First-principles data

Compound & Space group & System & Functional & Volume per atom [Å³/atom] & experimental value \\
\hline
Na₂SnBrI₃ & I4mm & under 1.5 GPa & DFT (r2SCAN) & 40 & - \\
BaScAlO₄ & Imma & - & DFT (r2SCAN) & 14 & - \\
SrGaSiH & P3m1 & (101̄0)-plane biaxial strain: +1.2% & SOGGA & 18 & unstrained SrGaSiH (P3m1): volume = 19.00 Å³/atom (diffraction) \\
BaIrO₂ & Cmcm & - & PET-OMAD-S (machine-learned potential) & 17 & - \\
Ga₄Al₄TeSe₇ & P3m1 & - & PET-MAD-S 1.6+D3(BJ) (machine-learned potential) & 25 & - \\
Al3Mo2Cu & P4/mmm & - & hybrid DFT (HSE06) & 15 & - \\
Sc₂Ir₃Sn₂ & R3m & - & DFT (r2SCAN) & 18 & - \\
Ru₃CuPtNi₇ & Pmmm & - & DFT (PBEsol) & 12 & - \\